Computed values

LuO8Ta2Y (P2)
functional: mBJ
electron band mass: 2.84 mₑ

lead zirconate titanate 50/50 (P4mm), biaxial ε_∥ = +1.2%, (001) plane
functional: HSE06 hybrid DFT
calculated E_g^dir: 3.275 eV

B2 AgMg (Pm-3m)
functional: r2SCAN meta-GGA
volume: 18 Å3/atom
experiment: volume 18.00 Å³/atom (diffraction)

ordered CoGe0.5Si0.5 (P21)
functional: DFT (PBE)
volume: 12 Å3/atom

In5GaSb6 (Pm), +2.4% uniaxial strain along [010]
functional: DFT (PBEsol)
remark: doubtful
strain energy: 3.219 meV per atom

C3NTi4 (Pm-3m)
functional: GFN1-xTB (tight binding)
volume: 10 Å3/atom

CsTlCl3 (Fm-3m)
functional: DFT-LDA
electron band mass: 0.29 mₑ

W2MoCrN4 (Cm), -0.75% biaxial strain in the (100) plane
functional: DFT (PBE)
remark: doubtful
volume: 10 Å3/atom

Cd2F6Zn (Immm), 12 GPa
functional: HSE06@PBE
calculated energy band gap: 5.4 eV

CoNiRuSi6 (I4mm), 1.5 GPa
functional: rVV10
density of electronic states g(E) within roughly 0.2 eV on either side of the Fermi level: 0.384 states/eV per atom

Bi2Na2S3Se (Imm2)
functional: HSE06@PBE
calculated E_g^dir: 1.244 eV

ZrCo6Ge3Si3 (P-6m2), +1.6% uniaxial strain along [1-100]
functional: DFT-LDA
density of electronic states g(E) within roughly 0.4 eV on either side of the Fermi level: 0.671 states/eV per atom
strain energy: 2.851 meV per atom
uniaxial stress (tension positive): 4.772 GPa

CrTaTe4 (P2/m), ferromagnetic
functional: r2SCAN+rVV10
remark: doubtful: it includes the strain energy of another functional's geometry
formation enthalpy: -0.4 eV/atom

rock-salt SiC (Fm-3m)
functional: r2SCAN meta-GGA
density of electronic states g(E) within roughly 0.2 eV on either side of the Fermi level: 0.103 states/eV per atom

Sb2RuCoO6 (P4mm), at 2 GPa
functional: rev-vdW-DF2
volumetric change: -4.311 %

Ga2AlAs3 (Cm)
functional: PET-OMat-S (machine-learned potential)
lowest Γ-point phonon frequency excluding acoustic modes (imaginary reported as negative): 60.38 cm-1

calcite-type indium orthoborate
functional: SevenNet-l3i5 (machine-learned potential)
volume: 11 Å3/atom
experiment: volume 10.36 Å³/atom (296 K, diffraction)

MgPt (Pm-3m)
functional: r2SCAN meta-GGA
density of electronic states g(E) within roughly 0.2 eV on either side of the Fermi level: 0.466 states/eV per atom
avg. Fermi velocity v_F: 7.094 10⁵ m/s
energy relative to the P213 phase: -132.7 meV per atom

Cu2Se (Pn-3m)
functional: DFT-LDA
elastic modulus C11: 67.93 GPa
elastic modulus C12: 68.91 GPa
elastic modulus C44: -3.12 GPa

Ni3Si8V (Cmmm)
functional: DFT (PBE)
formation enthalpy: -0.2 eV/atom

ordered WS1.5Se0.5 (P3m1)
functional: HSE06@PBE
calculated E_g^dir: 1.812 eV

ordered Ge0.75Si0.25O2 (P2), (001)-plane biaxial strain: +1%, cell clamped out of plane
functional: r2SCAN meta-GGA
mean nearest-neighbour (NN) spacing: 1.831 Å
shortest center-to-vertex distance in the Ge coordination polyhedron: 1.853 Å
longest Ge–X distance (X = first-shell neighbor): 1.983 Å

Fe3Ni4O12Y (Im-3)
functional: PBE+U
volume: 10 Å3/atom

Ba2HfO6Zr (P4/mmm)
functional: r2SCAN meta-GGA
remark: doubtful
directionally averaged hole effective mass (harmonic mean): 1.279 mₑ